DFT results

Q: What does HSE06@PBE give for 2H-WTe2 (space group P63/mmc)?
A: The calculated largest spacing between adjacent energy levels near the Fermi level is 1.206 eV and the calculated HOMO-LUMO energy gap ΔE$_{HL}$ is 1.206 eV.
As measured, WTe2 (6-layer polytype, Pmn21) has a band gap of 0.03 eV (film, doped, 2 layers, 10 K, ARPES).